Calculated properties

* Ba$_{2}$Nb$_{2}$O$_{5}$ (P4/mmm): DFT-r2SCAN magnetic moment per atom 0.00 μ_B/atom
* titanium(IV) carbonate (Ti(CO$_{3}$)$_{2}$) (Pa$\bar{3}$): r²SCAN+rVV10 magnetic moment per atom 0.00 μ_B/atom
* C$_{3}$O$_{6}$ (P4$_{1}$2$_{1}$2): optB86b-vdW magnetic moment per atom 0.00 μ_B/atom
* N$_{3}$SnSr$_{2}$Y (I$\bar{4}$2m): DFT-r2SCAN magnetic moment per atom 0.00 μ_B/atom
* GeIn$_{2}$O$_{2}$ (P$\bar{4}$2$_{1}$m): DFT-r2SCAN magnetic moment per atom 0.00 μ_B/atom
* HfO$_{5}$Sr$_{3}$ (Fm$\bar{3}$m): DFT-r2SCAN magnetic moment per atom 0.00 μ_B/atom
* CuPSn (Pnma): HSE06+D3 magnetic moment per atom 0.00 μ_B/atom
* O$_{4}$V$_{2}$Zr (P4$_{1}$22): r²SCAN+U magnetic moment per atom 0.00 μ_B/atom
* GeK$_{2}$O$_{2}$S (Cmcm): r²SCAN+rVV10 magnetic moment per atom 0.00 μ_B/atom
* Ca$_{3}$IrO$_{6}$ (R$\bar{3}$): DFT-r2SCAN magnetic moment per atom 0.00 μ_B/atom
* FeNi2 (Cmcm): DFT-r2SCAN magnetic moment per atom 1.42 μ_B/atom [expt.: FeNi2 (alloy, Fm-3m): saturation moment per atom = 1.444 μB (2 K, SQUID)]
* GeSb$_{2}$Se$_{5}$ (C2/m): r²SCAN+rVV10 magnetic moment per atom 0.00 μ_B/atom